DFT results

At the MACE-MPA-0 (machine-learned potential) level, Ti6NO2 in P-31m shows a volume of 12.2 A^3/atom.

According to r²SCAN, a slab cut parallel to the (100) plane of RhNi$_3$ (~8 Å thick ({0001} of the parent hexagonal lattice), outermost Ni replaced by Co) has a calculated band-gap energy of 0.00 eV.

According to GGA-PBEsol, rhombohedral NbCo$_3$NiAg in R3m has a polycrystalline shear wave velocity of 3.229 km/s and a θ$_D$ from elastic constants of 466.0 K.

At the HSE06 level, the tetragonal Ti$_2$CoGa(110) surface in P4/mmm (film thickness 7.8 Å) shows an E$_{vac}$ − E$_F$ of 4.22 eV.

According to Stillinger-Weber (force field), rhombohedral HgZn$_2$S$_2$Se in R3m has a B$_0$ of 77 GPa.

According to r²SCAN, the tetragonal TiTaNbRu$_3$(110) surface in P4mm (film thickness 4.3 Å) has a calculated band-gap energy of 0.00 eV.

According to GAM, a neutral calcium antisite on the indium site (Ca$_{\mathrm{In}}$) in tetragonal Ca$_2$InBi$_5$ in I4/mmm (32-atom supercell, elemental reference states) (remark: doubtful: it includes the strain energy of another functional's geometry) has an E$_{form}$ of -0.39 eV.

According to GGA-PBEsol, a neutral sodium vacancy (V$_{\mathrm{Na}}$) in rhombohedral NaSr$_3$RuO$_6$ in R-3c (44-atom supercell, elemental reference states) (remark: not the ground state; doubtful: two programs disagree under PBEsol) has an E$_{form}$ of 2.65 eV.

At the rev-vdW-DF2 level, trigonal ordered HfTa$_{0.5}$Nb$_{1.5}$C$_3$ in P-3m1 shows a DOS within ~0.4 eV of E$_F$ of 0.308 states/eV per atom.

According to GGA-PBEsol, the (010) surface of Fe3B4 in Immm (5.9 Å film) has a DOS within ~0.2 eV of E$_F$ of 0.578 states/eV per atom, a spin polarization ratio near the Fermi energy of -51.36 % and a maximum atom-resolved spin moment of 1.459 μB.

At the r²SCAN0 level, lead substituting for tin (Pb$_{\mathrm{Sn}}$) in orthorhombic CdSnPSb in I2$_1$2$_1$2$_1$ (site fraction 1/8) shows a calculated largest energy gap near the Fermi level of 1.078 eV and a calculated E$_{LUMO}$ − E$_{HOMO}$ of 1.078 eV.

At the PET-OMAD-S (machine-learned potential) level, the monoclinic ordered Mg$_{0.25}$Cd$_{0.75}$S$_{0.75}$Se$_{0.25}$(010) surface in Cm (film thickness 8.3 Å) shows a surface energy γ of 0.43 J/m².

According to HSEsol, the (112̄0) surface of RbK₄CuSb₂ in R3̄m, #166 (film thickness 11.8 Å) has an ionization potential of 2.74 eV.

According to mBEEF, the orthorhombic ZrAu$_3$(100) surface in Pmmn (film thickness 7.2 Å) has a DOS within ~0.2 eV of E$_F$ of 0.806 states/eV per atom.

At the r²SCAN+rVV10 level, YFeIrSi2 in I-4m2 shows a DOS within ~0.4 eV of E$_F$ of 0.474 states/eV per atom.

According to HSE06, copper substituting for zinc (Cu$_{\mathrm{Zn}}$) in rhombohedral LaAu$_4$ZnAl$_2$ in R-3m (site fraction 1/4) has a DOS within ~0.4 eV of E$_F$ of 0.328 states/eV per atom.

At the r²SCAN+rVV10 level, Ag substituting for Mg in MgZn2Se2Te in Imm2 (1 in 5) shows a total spin moment per cell of 0.997 μB and a maximum atom-resolved spin moment of 0.200 μB.

At the r²SCAN level, Cr substituting for In (site 1 of 2) in bixbyite In2O3 in Ia-3 (1 in 16) shows a substitution energy E$_{sub}$ of -1.12 eV.

At the BEEF-vdW level, cubic Ba$_2$WInO$_6$ in Fm-3m shows a DOS within ~0.4 eV of E$_F$ of 0.598 states/eV per atom.

At the GGA-PBEsol level, Ni substituting for Co in Fe3CoP4 in Pm (1 in 4) shows a substitution energy E$_{sub}$ of 0.29 eV.

According to PBEsol+DMFT, orthorhombic CsGdMnSe$_3$ in Cmcm (remark: not the ground state) has a largest long-lived d-shell local moment in the paramagnetic state of 4.715 μB and a maximum instantaneous local moment of a d shell of 4.746 μB.

In the lab, undoped GaF3 (R-3c) shows a band gap of 9.8 eV. According to GGA-PBEsol, a neutral fluorine vacancy (V$_{\mathrm{F}}$) in alpha-gallium trifluoride (32 atoms per supercell) has a calculated largest energy gap near the Fermi level of 3.824 eV and a calculated E$_{LUMO}$ − E$_{HOMO}$ of 0.000 eV.

According to r²SCAN, B substituting for O in MgO2 in Pa-3 (1 in 32) has a lattice parameter a of 4.865 Å, a mean separation between the doped site and its nearest neighbour (NN) of 1.255 Å and a per-atom volume change ΔV/V$_0$ of 1.907 %.

According to r²SCAN, the (110) facet of cubic MnAl (manganese aluminum) in Pm-3m (film thickness 18.5 Å) has a DOS within ~0.2 eV of E$_F$ of 0.491 states/eV per atom, a spin polarization ratio near the Fermi energy of -36.25 % and a maximum atom-resolved spin moment of 3.916 μB.

At the BLYP level, Ca3TaNb3N8 in R-3m (remark: doubtful: it includes the strain energy of another functional's geometry) shows a formation energy per atom of -1.11 eV per atom.

According to r²SCAN, Cu substituting for Zn in UNi4Zn in F-43m (1 in 4) has a lattice parameter a of 6.778 Å, a mean distance between the dopant and its 16 nearest neighbours of 2.831 Å and a per-atom volume change ΔV/V$_0$ of -0.585 %.

At the HSEsol level, the (100) surface of Fr2MoOCl5 in I4mm (14.5 Å film) shows a magnetic moment of 0.11 μB/atom.

According to GGA-PBEsol, ruthenium substituting for germanium (Ru$_{\mathrm{Ge}}$) in rutile germania (site fraction 1/16) has a substitution energy E$_{sub}$ of 2.48 eV.

According to LDA, tetragonal ZrPdIn$_5$ in P4/mmm has a DOS within ~0.4 eV of E$_F$ of 0.491 states/eV per atom.

According to HSE06, chlorine substituting for selenium (Cl$_{\mathrm{Se}}$) in trigonal RbAg$_3$Se$_2$ in P-3m1 (site fraction 1/12) has a substitution energy E$_{sub}$ of 0.89 eV.

According to r²SCAN, lead substituting for indium (Pb$_{\mathrm{In}}$) (site 4 of 5) in trigonal In$_5$GaTe$_4$Se$_2$ in P3m1 (site fraction 1/15) has a substitution energy E$_{sub}$ of 0.07 eV.

When SnB2O3F2 (P31m) is measured, the band gap is 5.1 eV (powder, UV-vis reflectance). According to HSE06, SnB2O3F2 in P31m has a calculated band-gap energy of 5.77 eV.